First-principles data

When Ga3NPSb [P3m1] (P = 4 GPa) is calculated with r²SCAN (remark: without LO-TO splitting), the highest-frequency Γ mode without LO–TO splitting is 597 cm-1. We ran PET-OMAD-S+D3(BJ) (machine-learned potential) on cadmium cyanamide [I-42d] (under biaxial strain of -1.5% in the (100) plane) (remark: without LO-TO splitting) and found that its highest-frequency Γ mode without LO–TO splitting is 2081 cm-1. We ran r²SCAN on SrRu2GeAs [I4mm] (under biaxial strain of +1% in the (001) plane) (remark: without LO-TO splitting) and found that its highest-frequency Γ mode without LO–TO splitting is 272 cm-1. When high-temperature hexagonal barium aluminate (strained +1.8% in shear between [1-100] and [0001]) is calculated with PBEsol (remark: without LO-TO splitting), the highest-frequency Γ mode without LO–TO splitting is 946 cm-1. In experiments on SrS2 (C2/c), the highest zone-centre phonon is 474 cm⁻¹ (nanostructure, Raman). We ran LDA on strontium disulfide [Immm] (remark: without LO-TO splitting) and found that its highest-frequency Γ mode without LO–TO splitting is 450 cm-1. When TaNi5 intermetallic [Cmmm] is calculated with HISS (remark: without LO-TO splitting), the highest-frequency Γ mode without LO–TO splitting is 274 cm-1. We ran PBEsol on La3Ga2 intermetallic [I4/mmm] (in the La3Cd2 lattice) (remark: without LO-TO splitting) and found that its highest-frequency Γ mode without LO–TO splitting is 111 cm-1. When Hf2NbTiN4 (hafnium niobium titanium nitride) [Pmm2] is calculated with PBEsol (remark: without LO-TO splitting), the highest-frequency Γ mode without LO–TO splitting is 602 cm-1.